Calculated properties

Fe2Co4Si3Ge (Pmm2), +1% uniaxial strain along [001] by PET-OMat-S (machine-learned potential) => V/N 12.2 Å3/atom
Ca₂Sr₂Sb₂Se (No. 139) by r²SCAN => V/N 35.0 Å3/atom
Sn₂FeBa₃O₉ (No. 164), -0.8% [112̄0] uniaxial strain by PET-OMat-S (machine-learned potential) => V/N 14.3 Å3/atom
As3InS6 (Cmc21) by PBEsol => V/N 23.0 Å3/atom
Ru₃VNbGe₂ (No. 160) by PET-OMAD-S (machine-learned potential) => V/N 14.8 Å3/atom
Ti₈SiC₃ (No. 166) by SevenNet-l3i5 (machine-learned potential) => V/N 15.4 Å3/atom
AlCoPt (No. 62) by EAM (force field) => V/N 13.7 Å3/atom
LiAu₃La₄ (No. 25) by HSE06 => V/N 28.3 Å3/atom
Heusler-type Mn₃Si by PBEsol (remark: doubtful) => V/N 10.8 Å3/atom; vs expt.: volume = 11.67 Å³/atom (diffraction)
TaMoW4 (C2/m) by PET-MAD-S 1.6 (machine-learned potential) => V/N 16.2 Å3/atom
Zn₁₇Y₂ (No. 166), biaxial ε_∥ = +1.2%, (0001) plane by PBEsol => V/N 15.4 Å3/atom; vs expt.: unstrained Zn17Y2 (R-3m): volume = 16.07 Å³/atom (diffraction)
MoCo₄Ta₅ (No. 123) by HSE06 => V/N 14.4 Å3/atom
Mn₃MgTe₄ (No. 215) by PBEsol (remark: not the ground state) => V/N 31.3 Å3/atom
A15 Nb₃Te by MS-B86bl => V/N 18.1 Å3/atom
ZnFe₂Si (No. 123) by PET-OMat-S (machine-learned potential) => V/N 11.4 Å3/atom
Ga₂CuTe₄ (No. 111) by HSE06 => V/N 29.6 Å3/atom
CsFeSb (P4/nmm), at 2 GPa by mBEEF => V/N 30.0 Å3/atom
CdPt₂Sc (No. 123), at 20 GPa by PBEsol => V/N 15.4 Å3/atom
Cu₂CaO₃ (No. 59), +3% [100] uniaxial strain by PBEsol => V/N 12.2 Å3/atom
RbCN₅O₂ (No. 9) by PBEsol => V/N 15.2 Å3/atom; vs expt.: volume = 14.79 Å³/atom (100 K, diffraction)
BaAl2SnO6 (P4/mmm) by LAK => V/N 10.9 Å3/atom
CrCo2Ge (P4/mmm) by PET-OMat-S (machine-learned potential) => V/N 11.8 Å3/atom
ZrHf₄STe₉ (No. 8) by r2SCAN+rVV10 => V/N 30.3 Å3/atom
C₅H₄N₂O₂ (No. 11), at 1 GPa by r2SCAN+D3(BJ) => V/N 9.0 Å3/atom; vs expt.: C5H4N2O2 (P21/m) at ambient pressure: volume = 10.17 Å³/atom (293 K, diffraction)
PbNb₅ (No. 65) by r²SCAN => V/N 18.9 Å3/atom
MnSrP (No. 129), at 4.5 GPa by MACE-MPA-0 (machine-learned potential) => V/N 20.5 Å3/atom
AlPd₂ (No. 140) by PBEsol => V/N 14.6 Å3/atom
InBa (No. 2) by HSE06 => V/N 38.8 Å3/atom
CrNi2Al (Pm-3m) by PBEsol (remark: not the ground state) => V/N 11.7 Å3/atom
Pb₂LiKS₃ (No. 8) by HSE12s+SOC => V/N 31.5 Å3/atom
LaPtPb2Si (I4mm), -1.2% uniaxial strain along [110] by PET-OMAD-S (machine-learned potential) => V/N 24.1 Å3/atom
MgBa₂As₂ (No. 36) by r²SCAN => V/N 32.7 Å3/atom